Computed values

Within r2SCAN, SmRu2Si2 [P21/m] is found to have a shear modulus of 66 GPa and a Young's modulus of 175 GPa.
Within r2SCAN, fct CoPt is found to have a V/N of 13 Å^3/atom. Experimentally, it has a volume of 13.34 Å³/atom (diffraction).